Compound & Symmetry & Functional & Result & measured \\
\hline
Ti2P2O12Se & Cc & r2SCAN meta-GGA & number of 2p electrons per oxygen atom in filled states 4.9; VBM-referenced center of mass of the occupied O 2p partial DOS -2.84 eV & - \\
Ca2MgIr2 & C2/c & r2SCAN meta-GGA & site-resolved magnetic moment (Ir) 0.23 μ_B & - \\
cubic BaZrO3 & Pm-3m & r2SCAN meta-GGA & shear modulus μ 101 GPa; E-modulus 250 GPa; Poisson's ratio ν 0.24; theoretical density 6.18 g/cm3; inverse volume compressibility 163 GPa; universal anisotropy index A^U 0.08 & shear modulus = 103 GPa (cubic perovskite), Young's modulus = 240.5 GPa (polycrystal, 96% dense, 298 K), Poisson's ratio = 0.31, density = 6.26 g/cm³ (cubic, theoretical (X-ray) density) \\
InGa3Al & C2/m & r2SCAN meta-GGA & CIE 1976 lightness 93; a* (CIELAB colour) 0.00; CIE 1976 b* coordinate -1; C* 1 & - \\
V5WAl2 intermetallic & P-4m2 & r2SCAN meta-GGA & highest spin moment in any atom-centred sphere 0.71 μ_B & - \\
Au4Zn3In & Pmma & r2SCAN meta-GGA & dNN(Au–Zn) 2.72 Å; dNN(Au–In) 2.87 Å & - \\
ZnCu2GeTe2S2 & Fmm2 & r2SCAN meta-GGA & elastic stiffness C44 37.5 GPa; elastic stiffness C55 38.3 GPa; elastic stiffness C66 17.8 GPa & - \\
YSc2InN & P4/mmm & r2SCAN meta-GGA & enthalpy of formation -1.21 eV/atom & - \\